Calculated properties

With TASK, we obtain for rhombohedral strontium zinc oxide (R-3m, No. 166) (+2% biaxial strain in the (10-10) plane) a computed min. direct gap of 4.335 eV. Measurements on SrZnO2 (Pnma) find a band gap of 3.95 eV (nanostructure, optical absorption edge).
With r²SCAN, we obtain for orthorhombic PbV5 (Cmmm, No. 65) a computed electronic band gap of 0.00 eV.
Calculations on rhombohedral Ir3CoTi2 (R-3m, No. 166) with SevenNet-0 (machine-learned potential) yield an elastic stiffness coefficient c44 of 57.51 GPa, a Voigt-Reuss-Hill Poisson ratio ν_VRH of 0.377, a longitudinal wave speed cL in a polycrystal of 4.860 km/s, a polycrystalline transverse sound velocity of 2.163 km/s and a θD^el of 296.3 K.
Calculations on trigonal Ga2In2As3Sb (P3m1, No. 156) (+1% biaxial strain in the (0001) plane, other dimensions held) with PET-OMat-S (machine-learned potential) yield a wavenumber of the lowest-lying optical phonon at the Brillouin zone centre (negative if imaginary) of 31.64 cm⁻¹.
Calculations on rhombohedral boron nitride (+2% biaxial strain in the (0001) plane, other dimensions held) with LDA (remark: without LO-TO splitting) yield a highest optical phonon frequency at Γ of 1305 cm⁻¹. When unstrained BN (rhombohedral, ABC stacking, R3m) is measured, the highest zone-centre phonon is 1366 cm⁻¹ (powder, Raman spectroscopy).
With HSE06, we obtain for monoclinic HgCdMgTe3 (Cm, No. 8) a computed min. direct gap of 1.490 eV.
Calculations on trigonal In3AsSb2 (P3m1, No. 156) with BLYP yield a D(E) averaged from about 0.2 eV below to about 0.2 eV above EF of 0.073 states/eV per atom.
Calculations on Zr2Ta2Pt (I4/mmm) with HSE06 yield a D(E) averaged from about 0.2 eV below to about 0.2 eV above EF of 0.747 states/eV per atom.